crystal  space group  case  theory  remark  result  measured
UPd2Cd2  I4/mmm, tetragonal  -  r²SCAN  -  largest atomic magnetic moment 2.20 Bohr magnetons; Js 0.00 T; absolute value of the spin polarization at EF 0.0 %; energy change from FM to the most stable non-FM ordering -43 meV per magnetic atom  -
Na9Sm6NbO16  P2/m  -  HSE06  -  ρ 5.33 g cm⁻³  -
La2Th3P5  I4/mmm, tetragonal  -  r²SCAN  -  mean atomic volume 26.1 A^3/atom  -
LuO(OH)  P21/m  -  r2SCAN+D4  -  calculated energy band gap 4.45 eV  -
Cs3MoO3  R-3, rhombohedral  compare: mixture  RPBE  -  V0 (RPBE) 31.69 A^3/atom; E_form (GGA-RPBE) -1.387 eV/atom  -
CaLaF5  P212121  no spin  r²SCAN  -  formation energy -4.30 eV/atom  -
Gd(NH2)3  R-3c, rhombohedral  -  r2SCAN+rVV10  -  largest atomic magnetic moment 6.91 Bohr magnetons; Js 0.00 T; energy change from FM to the most stable non-FM ordering -1 meV per magnetic atom  -
CsTl4F5  P-1  -  HSE06  -  calculated energy band gap 4.08 eV  -
Ca2(CN2)Te  C2/m  -  r²SCAN  -  ρ 3.34 g cm⁻³; energy relative to the most stable decomposition products 42 meV per atom; atomisation energy per atom 5.22 eV/atom  -
MnSbF8  C2/c, monoclinic  -  r2SCAN+U+rVV10  -  formation energy -2.53 eV/atom  -
double perovskite Ca3WO6  -  -  r²SCAN  -  mean atomic volume 12.8 A^3/atom  volume 12.91 Å³/atom (diffraction)
CsAuBr4  P21/c, monoclinic  -  PBE  -  total magnetic moment per atom 0.00 μB/atom  -
Sc5Rh6Si6  Im-3m, cubic  -  r²SCAN  -  total magnetic moment per atom 0.00 μB/atom  -
Ti4C3S  P3m1, trigonal  nonmagnetic calculation  r²SCAN  -  ρ 4.77 g cm⁻³; atomisation energy per atom 6.74 eV/atom; DOS at the Fermi level 0.161 per eV per atom  -
InSe  C2/m  -  vdW-DF3-opt2  -  ρ 4.82 g cm⁻³; energy relative to the most stable decomposition products 53 meV per atom  InSe (rhombohedral, R3m): density 5.53 g/cm³
ErAlO3  Cmcm  -  r²SCAN  4f moments left out  total magnetic moment per atom 0.00 μB/atom  -